Q: What does rev-vdW-DF2 give for an atomically thin sheet of TaSe2 (Cmce, orthorhombic) (layer count 3)?
A: The work function is 5.66 eV.
When TaSe2 (P63/mmc) is measured, the work function is 5.5 eV (film, 4 layers, in-situ ultraviolet photoemission).

Q: What does HSE06 give for a Pb-for-In substitution (site 5 of 8) in In8PAs7 (Cm, monoclinic) (1/16 substitution)?
A: The theoretical gap between filled and empty levels is 0.000 eV.

Task: estimate the PBEsol result for a neutral C interstitial in Ti3Ta2Ge3 (P63/mcm) (32-atom cell, from the pure elements).
Answer: formation energy -2.31 eV

Task: estimate the r2SCAN result for a neutral Mo-on-W antisite in NbWMo2 (P4/mmm) (32-atom cell).
Answer: density of states within about 0.4 eV of the Fermi level 0.476 states/eV per atom